Computed values

Ta2Co3Ru3 [Fmmm, No. 69]; HSE06 hybrid DFT; computed band gap: 0.00 eV
Br [Fmmm, No. 69], pressurized to 2 GPa; HSE06+D3(BJ); computed band gap: 0.76 eV
RbK4AgO2Te [P4/mmm, No. 123]; HSE06 hybrid DFT; computed band gap: 2.66 eV
PtRh2 [Cmcm, No. 63]; rSCAN; computed band gap: 0.00 eV
SnGe3Si6 [I-4m2, No. 119], -2% [110] uniaxial strain; PBE0; computed band gap: 1.31 eV
titanite-type CaGe2O5 [C2/c, No. 15], -2% (001) biaxial strain; HSE06 hybrid DFT; computed band gap: 4.85 eV
BP [R-3m, No. 166]; GW (G0W0 from HSE06); computed band gap: 1.71 eV [measured: BP (adamantine, F-43m): band gap 2.0 eV (300 K)]
Zr2InC [R3m], on the lattice of Nb2InC; HSE06 hybrid DFT; computed band gap: 0.00 eV
ZrMoSe3Te [P3m1]; MN12-SX; computed band gap: 0.00 eV
In2Ga5Sb7 [R3m, No. 160]; r2SCAN0+SOC; computed band gap: 0.97 eV
Nb2PtAl3 [P6_3/mmc, No. 194]; HSE06 hybrid DFT; computed band gap: 0.00 eV
WTaS2Se2 [P-6m2, No. 187]; DFT-LDA; computed band gap: 0.00 eV
rhombohedral β-CuCNS; r2SCAN meta-GGA; computed band gap: 2.38 eV [measured: band gap 3.6 eV (beta, hexagonal (rhombohedral), powder, UV-visible absorption)]
Mg2ZnAs2 [P3m1, No. 156], -2.25% (0001) biaxial strain; HSE12s; computed band gap: 1.18 eV
Ti5Cr [P4/mmm]; HSE06 hybrid DFT; computed band gap: 0.00 eV
TiRh2In [P4/mmm, No. 123]; HSEsol; computed band gap: 0.00 eV